We ran r2SCAN+D3(BJ) on neutral interstitial Li (Li_i) in I3 Sb1 (space group P-31m, No. 162) (I-rich environment, 24 atoms per supercell) (remark: doubtful: it includes the strain energy of another functional's geometry) and found that its defect formation enthalpy ΔHf is -1.03 eV.

We ran DFT-PBE on In (space group Im-3m) and found that its V/N is 27.9 Å^3/atom. Experiment gives In (I4/mmm) a volume of 26.02 Å³/atom (diffraction).

When the neutral Co vacancy (VCo) in fluorite-type CoSi2 (Si-rich environment, 24 atoms per supercell) is calculated with DFT-PBE, the defect formation enthalpy ΔHf is 1.12 eV.

We ran DFT-PBEsol on the (010) surface of InAlGa2P4 (space group Cm) (4.0 Å film) and found that its VBM depth below vacuum is 5.79 eV.

We ran PBE+D3(BJ) on the (11-20) surface of HgZnBiBr (mercury zinc bismuth bromide) (space group P3m1, No. 156) (7.0 Å thin film) and found that its VBM depth below vacuum is 4.72 eV.

We ran r2SCAN+D3(BJ) on neutral interstitial Si (Si_i) in N2 Si1 Zn1 (space group P3m1, No. 156) (biaxially strained by -0.75% in the (0001) plane (ordered-cell indices), supercell of 36 atoms) and found that its computed max. energy gap near EF is 0.890 eV and its computed highest occupied to lowest unoccupied eigenvalue gap is 0.890 eV.

When the neutral Bi vacancy (VBi) (site 6 of 6) in Bi3 Se2 Te1 (space group P3m1, No. 156) (supercell size: 36 atoms) is calculated with DFT (LDA) (remark: doubtful), the net magnetic moment of the simulation cell (spin only) is 0.000 Bohr magnetons and the largest local magnetic moment (spin contribution) is 0.000 Bohr magnetons.

We ran HSEsol on Ge substituting for Ga (site 4 of 6) in Ga2PAs (space group P3m1) (1 in 18) and found that its computed highest occupied to lowest unoccupied eigenvalue gap is 0.000 eV.